r2SCAN+rVV10 run on monoclinic InIBr (C2) finished: volume = 40 Å3/atom
r2SCAN+rVV10 run on rhombohedral ordered Ga₀.₅Al₀.₅As₀.₅P₀.₅ (R3m) finished: volume = 21 Å3/atom
vdW-DF-cx run on B1 PbTe finished: volume = 34 Å3/atom [lab value: volume = 33.61 Å³/atom (298 K, diffraction)]
r²SCAN run on hexagonal MnNiGa (P6₃/mmc) finished: volume = 13 Å3/atom
r²SCAN run on rhombohedral CaLaNi₁₇ (R3m) finished: volume = 13 Å3/atom
r²SCAN run on La2GeS5 (P21/c) finished: volume = 24 Å3/atom [lab value: volume = 23.47 Å³/atom (diffraction)]
r2SCAN+rVV10 run on Rb3GeTe3 (C2/c) finished: volume = 40 Å3/atom
r²SCAN run on orthorhombic CsNdZnTe₃ (Cmcm) finished: volume = 39 Å3/atom [lab value: volume = 36.83 Å³/atom (153 K, diffraction)]
r²SCAN run on tetragonal TaAl₂ (I4₁/amd) finished: volume = 16 Å3/atom
r2SCAN+rVV10 run on monoclinic BaRh₂Bi₂ (P2₁/m) finished: volume = 25 Å3/atom
r²SCAN run on orthorhombic Lu₂Ir₃B₆ (Cmmm) finished: volume = 12 Å3/atom
r²SCAN run on orthorhombic Zr₄ON₃ (Cmmm) finished: volume = 12 Å3/atom